[r²SCAN] O4TaV in I41md: cell volume per atom = 11.0 Å³/atom
[r2SCAN+U] gallium niobate in I41md: cell volume per atom = 10.9 Å³/atom; vs measured: GaNbO4 (C2): volume = 12.59 Å³/atom (diffraction)